Computed values

According to DFT-LDA, a neutral W-on-Mo antisite (next to 6 S) in W2Mo2S7Se (Pm) (24-atom cell, from the pure elements) (remark: doubtful: it includes the strain energy of another functional's geometry) has a formation energy E_f of 0.2 eV. According to SCAN, trigonal WTi7N8 (P-3m1, No. 164) has an electronic density of states near the Fermi level (within about 0.4 eV) of 0.508 states/eV per atom. According to MS2, NaCl-type CaSe(110) surface (8.3 Å thin film) has an electron affinity χ of 2.1 eV. In experiments on CaSe (Fm-3m), the electron affinity is 2.32 eV (temperature dependence of conductivity and thermionic emission). At the GGA-PBEsol level, fcc In shows an a of 4.669 Å.